Calculated properties

compound, space group, system, theory, remark, result, lab value
CaSm4Ni2B6, R-3m, compare: mixture, DFT (PBEsol), 4f levels left out, V_PBEsol 15.71 Å³/atom; PBEsol formation energy -0.455 eV/atom, -
lithium metahafnate, C2/c, compare: structure, DFT (PBEsol), -, V_PBEsol 9.86 Å³/atom; PBEsol formation energy -2.832 eV/atom, "formation enthalpy -1774 kJ/mol (monoclinic, 298 K)"
rock salt scandium monoarsenide, -, compare: elements, DFT (PBEsol), -, V_PBEsol 19.79 Å³/atom; PBEsol formation energy -1.421 eV/atom, "volume 20.39 Å³/atom (diffraction), formation enthalpy -268 kJ/mol, or -1.39 eV/atom (298 K, thermochemical tables)"
AcAgCu2O7Ra2, Pmmm, compare: unasked, DFT (PBEsol), -, V_PBEsol 14.80 Å³/atom; PBEsol formation energy -1.708 eV/atom; largest magnetic moment on any atom in GGA-PBEsol 0.00 Bohr magnetons, -